formula, symmetry, system, expt., functional, remark, volume per atom [A^3/atom]
AlB2-type tungsten diboride, -, -, volume 8.03 Å³/atom (diffraction), N12, -, 9
SnAuY, "P6_3mc, No. 186", -, volume 22.87 Å³/atom (diffraction), HSE, -, 23
ZrHf2Sc9, "Immm, No. 71", -, -, GGA-PBEsol, -, 23
La4NiPt3Si4, C2, -, -, r²SCAN, -, 22
Al3Ti4, "P6/mmm, No. 191", -, -, GGA-PBEsol, -, 16
Y2SbSe, "P4/mmm, No. 123", -, -, r²SCAN, -, 27
cuprite dicopper oxide, -, P = 4 GPa, Cu2O (Pn-3m) at ambient pressure: volume 12.97 Å³/atom (diffraction), GGA-PBEsol, -, 12
Ge2In2STe4, "P-3m1, No. 164", -, -, r2SCAN+rVV10, -, 28
HgAs2, P-3m1, -, -, LDA, -, 22
LaZnInGa2, Imm2, -, -, HSE, -, 22
Ga2SiS, "I-42d, No. 122", -, -, TM, -, 21
NbLaCaBaO6, "I-4, No. 82", -, -, MACE-MPA-0+D3(BJ) (machine-learned potential), -, 15
Ti3ScN4, "Pm-3m, No. 221", -, -, r²SCAN, -, 10
ZrTiS3Se, "Pm, No. 6", -, -, optPBE-vdW, -, 23
tungstic oxide, "P-42_1m, No. 113", -1.5% isotropic strain within the (100) plane, unstrained WO3 (P21/c): volume 13.22 Å³/atom (diffraction), PET-OMat-S (machine-learned potential), doubtful, 14
LaInSe2, R3m, -, -, GGA-PBEsol, -, 31
IrNiCu, I4mm, at 7.5 GPa, -, MS0, -, 12
CdHgS2, "Cm, No. 8", -, -, r2SCAN-L, -, 26
AuAgPd2, "P2/m, No. 10", -, -, r²SCAN, -, 16
SnMgTe2, "R-3m, No. 166", P = 0.5 GPa, -, LDA, -, 28
SnIrSe, "P2_1/c, No. 14", -, -, SevenNet-0+D3(BJ) (machine-learned potential), -, 20
K2SrTa2O7, I4/mmm, at 6 GPa, K2SrTa2O7 (I4/mmm) at ambient pressure: volume 14.42 Å³/atom (diffraction), GGA-PBEsol, -, 14
Sc2S2Se, "R-3m, No. 166", -, -, rVV10, -, 23
TaTi2Sb, "P4/mmm, No. 123", -, -, optB88-vdW, -, 18
Rb4Li2BiSb, Amm2, -1.5% uniaxial strain along [001], -, HSE, -, 40
YCa2S3, "P-3m1, No. 164", -, -, HSE, -, 22
potassium ozonide, "P2_1, No. 4", -, "KO3 (I4/mcm): volume 16.64 Å³/atom (253 K, diffraction)", r2SCAN+rVV10, -, 14
Cu2Li3Zr3, "P-62m, No. 189", -, -, PET-OMAD-S (machine-learned potential), -, 18
YHgOSe, "C2, No. 5", -, -, LDA, -, 20
Ga2AlZn3Y6, "Immm, No. 71", -, -, HSE, -, 23
Al3CoRu2, "P-3m1, No. 164", -, -, r²SCAN, -, 13
AgRb2TeH, "P4/mmm, No. 123", -, -, LDA, -, 27